1. WMoN2 (P3m1), (11-20) surface, 4.2 Å film: DFT (PBE) theoretical electronic band gap 0.00 eV
2. MgCdZn₂O₄ (Amm2, No. 38), (010) slab, 11.8 Å thick: DFT (PBE) work function Φ 5.43 eV
3. AlSb, point defect Alᵢ⁰, antimony-rich, 32 atoms/cell: DFT (LDA) E_f 2.83 eV
4. BiTaSe₄ (P2/m, No. 10), sheet, 1-layer slab: DFT (LDA) work function Φ 5.60 eV
5. tetragonal GeO₂, point defect F_O, substitution level 1/16: DFT (r2SCAN) substitution energy E_sub 1.42 eV
6. Al₄AsP₃ (P-43m, No. 215): PET-OMat-S (machine-learned potential) polycrystalline longitudinal sound velocity 7.217 km s⁻¹, S-wave velocity of the polycrystalline material 4.110 km s⁻¹, elastic-constant Debye temperature TD 489.1 K
7. 4H-Ag (P63/mmc), (0001) surface, 16.5 Å film: DFT (PBEsol) theoretical electronic band gap 0.00 eV [experiment: bulk Ag (phase not stated): band gap = 0 eV (a metal, no gap)]
8. Au2AgSn (Cmcm), (001) surface, 4.9 Å film: optB88-vdW (remark: doubtful: it includes the strain energy of another functional's geometry) γ_surf 0.60 J/m^2
9. Co₃Pt (Pm-3m, No. 221), (111) slab, 4.2 Å thick: DFT (r2SCAN) electronic density of states near the Fermi level (within about 0.2 eV) 0.866 states/eV per atom, spin polarization near the Fermi level -61.08 %, maximum site-projected spin moment 2.072 μ_B
10. AuAlGa (F-43m, No. 216): r²SCAN+D3(BJ) electronic density of states near the Fermi level (within about 0.2 eV) 0.276 states/eV per atom, Fermi-surface average of vF 12.13 10⁵ m/s
11. BaTiO3 (Amm2): DFT (r2SCAN) theoretical widest band gap in the vicinity of the Fermi level 2.751 eV, theoretical HOMO-LUMO energy gap ΔEHL 2.751 eV [experiment: BaTiO3 (tetragonal, P4mm): band gap = 3.2 eV (approximate)]
12. Sn₃Ge₂SiN₈ (Imm2, No. 44), point defect Bi_Ge, substitution level 1/4: DFT (PBEsol) (remark: doubtful) net spin magnetization integrated over the cell 0.128 μ_B, maximum site-projected spin moment 0.023 μ_B
13. InGaAl₄P₆ (C222, No. 21), point defect Vac_P⁰ (next to 4 Al), 24-atom supercell: DFT (PBEsol) avg. 1NN radial relaxation around the defect (+ outward, − inward) -0.158 Å, maximum displacement of a host atom from its unrelaxed position 0.400 Å
14. corundum-type In₂S₃: HSE06@PBE (remark: doubtful) theoretical widest band gap in the vicinity of the Fermi level 1.532 eV, theoretical HOMO-LUMO energy gap ΔEHL 1.532 eV [experiment: In2S3 (I41/amd): band gap = 2.12 eV (powder, optical characterisation)]
15. CaHfCu7Hg3 (Pm): DFT (PBE) (remark: doubtful: it includes the strain energy of another functional's geometry) formation energy per atom 0.01 eV per atom
16. SnGe₂ (P-3m1, No. 164), (10-11) slab, 10.5-Å-thick slab passivated with hydrogen: DFT (PBEsol) electronic density of states near the Fermi level (within about 0.2 eV) 0.041 states/eV per atom